{"formula": "low quartz (SiO2)", "xc": "r²SCAN", "phonon frequency ω of the mode with the highest Raman intensity [1/cm]": 463, "percent of the area under the Raman spectrum due to the strongest band": 49, "Raman efficiency (strongest line) [×10⁻⁹ per cm per sr]": 34, "total Raman scattering efficiency [×10⁻⁹ per cm per sr]": 70, "average high-frequency dielectric constant ε∞": 2.38, "experiment": "electronic permittivity 2.4 (α-quartz)"}
{"formula": "Ag2GeS3", "sg": "Cmc21", "xc": "r²SCAN", "phonon frequency ω of the mode with the highest Raman intensity [1/cm]": 398, "percent of the area under the Raman spectrum due to the strongest band": 31, "Raman efficiency (strongest line) [×10⁻⁹ per cm per sr]": 6300, "total Raman scattering efficiency [×10⁻⁹ per cm per sr]": 20000, "average high-frequency dielectric constant ε∞": 7.19}
{"formula": "Ba2LaSbO6", "sg": "C2/m, No. 12", "xc": "r²SCAN", "phonon frequency ω of the mode with the highest Raman intensity [1/cm]": 56, "percent of the area under the Raman spectrum due to the strongest band": 39, "Raman efficiency (strongest line) [×10⁻⁹ per cm per sr]": 200, "total Raman scattering efficiency [×10⁻⁹ per cm per sr]": 520, "average high-frequency dielectric constant ε∞": 4.01}
{"formula": "Ruddlesden-Popper Ba2ZrO4", "sg": "I4/mmm, No. 139", "xc": "r²SCAN", "phonon frequency ω of the mode with the highest Raman intensity [1/cm]": 533, "percent of the area under the Raman spectrum due to the strongest band": 42, "Raman efficiency (strongest line) [×10⁻⁹ per cm per sr]": 55, "total Raman scattering efficiency [×10⁻⁹ per cm per sr]": 130, "average high-frequency dielectric constant ε∞": 4.15}
{"formula": "YBiO3", "sg": "R3c, No. 161", "xc": "r²SCAN", "phonon frequency ω of the mode with the highest Raman intensity [1/cm]": 156, "percent of the area under the Raman spectrum due to the strongest band": 24, "Raman efficiency (strongest line) [×10⁻⁹ per cm per sr]": 940, "total Raman scattering efficiency [×10⁻⁹ per cm per sr]": 3800, "average high-frequency dielectric constant ε∞": 4.87}
{"formula": "CaSc2O4", "sg": "Cmcm, No. 63", "xc": "r²SCAN", "phonon frequency ω of the mode with the highest Raman intensity [1/cm]": 361, "percent of the area under the Raman spectrum due to the strongest band": 21, "Raman efficiency (strongest line) [×10⁻⁹ per cm per sr]": 58, "total Raman scattering efficiency [×10⁻⁹ per cm per sr]": 280, "average high-frequency dielectric constant ε∞": 4.21}
{"formula": "NaMgH3", "sg": "Pnma, No. 62", "xc": "r²SCAN", "phonon frequency ω of the mode with the highest Raman intensity [1/cm]": 554, "percent of the area under the Raman spectrum due to the strongest band": 29, "Raman efficiency (strongest line) [×10⁻⁹ per cm per sr]": 37, "total Raman scattering efficiency [×10⁻⁹ per cm per sr]": 130, "average high-frequency dielectric constant ε∞": 3.33}
{"formula": "Y2Ge2O7", "sg": "P43212", "xc": "r²SCAN", "phonon frequency ω of the mode with the highest Raman intensity [1/cm]": 841, "percent of the area under the Raman spectrum due to the strongest band": 22, "Raman efficiency (strongest line) [×10⁻⁹ per cm per sr]": 74, "total Raman scattering efficiency [×10⁻⁹ per cm per sr]": 330, "average high-frequency dielectric constant ε∞": 3.49}
{"formula": "chalcopyrite GaAlAs2", "xc": "r²SCAN", "phonon frequency ω of the mode with the highest Raman intensity [1/cm]": 248, "percent of the area under the Raman spectrum due to the strongest band": 26, "Raman efficiency (strongest line) [×10⁻⁹ per cm per sr]": 470, "total Raman scattering efficiency [×10⁻⁹ per cm per sr]": 1800, "average high-frequency dielectric constant ε∞": 9.65}
{"formula": "hexagonal GaS", "xc": "r2SCAN+rVV10 and r2SCAN", "phonon frequency ω of the mode with the highest Raman intensity [1/cm]": 189, "percent of the area under the Raman spectrum due to the strongest band": 58, "Raman efficiency (strongest line) [×10⁻⁹ per cm per sr]": 2000, "total Raman scattering efficiency [×10⁻⁹ per cm per sr]": 3500, "average high-frequency dielectric constant ε∞": 5.93, "experiment": "electronic permittivity 5.3 (hexagonal, along c)"}
{"formula": "1T-HfS2", "sg": "P-3m1", "xc": "r2SCAN+rVV10 and r2SCAN", "phonon frequency ω of the mode with the highest Raman intensity [1/cm]": 335, "percent of the area under the Raman spectrum due to the strongest band": 78, "Raman efficiency (strongest line) [×10⁻⁹ per cm per sr]": 2100, "total Raman scattering efficiency [×10⁻⁹ per cm per sr]": 2700, "average high-frequency dielectric constant ε∞": 7.51, "experiment": "electronic permittivity 6.2 (in the basal plane)"}
{"formula": "alumotantite (AlTaO4)", "xc": "r²SCAN", "phonon frequency ω of the mode with the highest Raman intensity [1/cm]": 843, "percent of the area under the Raman spectrum due to the strongest band": 27, "Raman efficiency (strongest line) [×10⁻⁹ per cm per sr]": 170, "total Raman scattering efficiency [×10⁻⁹ per cm per sr]": 640, "average high-frequency dielectric constant ε∞": 4.49}
{"formula": "ZnGeTeO6", "sg": "P312, No. 149", "xc": "r²SCAN", "phonon frequency ω of the mode with the highest Raman intensity [1/cm]": 710, "percent of the area under the Raman spectrum due to the strongest band": 83, "Raman efficiency (strongest line) [×10⁻⁹ per cm per sr]": 530, "total Raman scattering efficiency [×10⁻⁹ per cm per sr]": 630, "average high-frequency dielectric constant ε∞": 3.90}
{"formula": "Rh2UO6", "sg": "P4_2/mnm, No. 136", "xc": "r²SCAN", "phonon frequency ω of the mode with the highest Raman intensity [1/cm]": 728, "percent of the area under the Raman spectrum due to the strongest band": 68, "Raman efficiency (strongest line) [×10⁻⁹ per cm per sr]": 13000, "total Raman scattering efficiency [×10⁻⁹ per cm per sr]": 19000, "average high-frequency dielectric constant ε∞": 10.30}
{"formula": "CsXeF7", "sg": "P2_13, No. 198", "xc": "r²SCAN", "phonon frequency ω of the mode with the highest Raman intensity [1/cm]": 544, "percent of the area under the Raman spectrum due to the strongest band": 41, "Raman efficiency (strongest line) [×10⁻⁹ per cm per sr]": 210, "total Raman scattering efficiency [×10⁻⁹ per cm per sr]": 510, "average high-frequency dielectric constant ε∞": 2.43}
{"formula": "CdZn3Te4", "sg": "P-43m, No. 215", "xc": "r2SCAN+rVV10 and r2SCAN", "phonon frequency ω of the mode with the highest Raman intensity [1/cm]": 146, "percent of the area under the Raman spectrum due to the strongest band": 66, "Raman efficiency (strongest line) [×10⁻⁹ per cm per sr]": 62, "total Raman scattering efficiency [×10⁻⁹ per cm per sr]": 94, "average high-frequency dielectric constant ε∞": 7.78}
{"formula": "BaBe(PO4)F", "sg": "Cc, No. 9", "xc": "r²SCAN", "phonon frequency ω of the mode with the highest Raman intensity [1/cm]": 986, "percent of the area under the Raman spectrum due to the strongest band": 34, "Raman efficiency (strongest line) [×10⁻⁹ per cm per sr]": 33, "total Raman scattering efficiency [×10⁻⁹ per cm per sr]": 99, "average high-frequency dielectric constant ε∞": 2.71}
{"formula": "CdS", "sg": "R3m, No. 160", "xc": "r2SCAN+rVV10 and r2SCAN", "phonon frequency ω of the mode with the highest Raman intensity [1/cm]": 247, "percent of the area under the Raman spectrum due to the strongest band": 32, "Raman efficiency (strongest line) [×10⁻⁹ per cm per sr]": 48, "total Raman scattering efficiency [×10⁻⁹ per cm per sr]": 150, "average high-frequency dielectric constant ε∞": 5.42, "experiment": "CdS (P63mc): electronic permittivity 5.3"}
{"formula": "Cd2Si2AsP3", "sg": "C2, No. 5", "xc": "r²SCAN", "phonon frequency ω of the mode with the highest Raman intensity [1/cm]": 85, "percent of the area under the Raman spectrum due to the strongest band": 16, "Raman efficiency (strongest line) [×10⁻⁹ per cm per sr]": 320, "total Raman scattering efficiency [×10⁻⁹ per cm per sr]": 2000, "average high-frequency dielectric constant ε∞": 10.01}
{"formula": "SnB2O3F2", "sg": "P31m", "xc": "r2SCAN+rVV10 and r2SCAN", "phonon frequency ω of the mode with the highest Raman intensity [1/cm]": 127, "percent of the area under the Raman spectrum due to the strongest band": 27, "Raman efficiency (strongest line) [×10⁻⁹ per cm per sr]": 32, "total Raman scattering efficiency [×10⁻⁹ per cm per sr]": 120, "average high-frequency dielectric constant ε∞": 3.32}
{"formula": "CaSnO3", "sg": "Cmcm, No. 63", "xc": "r²SCAN", "phonon frequency ω of the mode with the highest Raman intensity [1/cm]": 567, "percent of the area under the Raman spectrum due to the strongest band": 70, "Raman efficiency (strongest line) [×10⁻⁹ per cm per sr]": 210, "total Raman scattering efficiency [×10⁻⁹ per cm per sr]": 300, "average high-frequency dielectric constant ε∞": 3.92}
{"formula": "YIn(PO4)2", "sg": "I-4m2, No. 119", "xc": "r²SCAN", "phonon frequency ω of the mode with the highest Raman intensity [1/cm]": 1007, "percent of the area under the Raman spectrum due to the strongest band": 28, "Raman efficiency (strongest line) [×10⁻⁹ per cm per sr]": 42, "total Raman scattering efficiency [×10⁻⁹ per cm per sr]": 150, "average high-frequency dielectric constant ε∞": 3.21}
{"formula": "orthorhombic-I ZrO2", "xc": "r²SCAN", "phonon frequency ω of the mode with the highest Raman intensity [1/cm]": 335, "percent of the area under the Raman spectrum due to the strongest band": 15, "Raman efficiency (strongest line) [×10⁻⁹ per cm per sr]": 150, "total Raman scattering efficiency [×10⁻⁹ per cm per sr]": 960, "average high-frequency dielectric constant ε∞": 5.08, "experiment": "ZrO2 (phase not stated): electronic permittivity 4.8 (from refractive index squared)"}
{"formula": "Li3As", "sg": "P63/mmc", "xc": "r²SCAN", "phonon frequency ω of the mode with the highest Raman intensity [1/cm]": 307, "percent of the area under the Raman spectrum due to the strongest band": 56, "Raman efficiency (strongest line) [×10⁻⁹ per cm per sr]": 640, "total Raman scattering efficiency [×10⁻⁹ per cm per sr]": 1200, "average high-frequency dielectric constant ε∞": 6.54}